Simulation summary

Calculations on a (010)-oriented ordered Cd0.4Hg0.2Zn0.4S surface (Cm, No. 8) (film 4.0 angstroms in thickness) with HSE06 hybrid DFT yield a calculated band gap of 3.04 eV.
Calculations on Mg4ZnS4Te (Cm) with r2SCAN meta-GGA yield a mean electron effective mass of 0.25 electron masses.
With M05, we obtain for Cu2O (Pn-3m) a calculated widest gap near the Fermi level of 2.920 eV and a calculated gap between filled and empty levels of 2.920 eV. As measured, Cu2O (Pn-3m) has a band gap of 2.17 eV (cubic cuprite, 4 K, optical spectroscopy).
With r²SCAN+D3(BJ)-ATM, we obtain for B substituting for C (site 1 of 3) in Ag2CO3 (P-6) (1 in 6) (remark: doubtful: the moment doesn't fit the electron count, so bands are partly filled on this k-mesh) a net spin moment of the cell of 0.778 μB and a largest spin moment on one atom of 0.052 μB.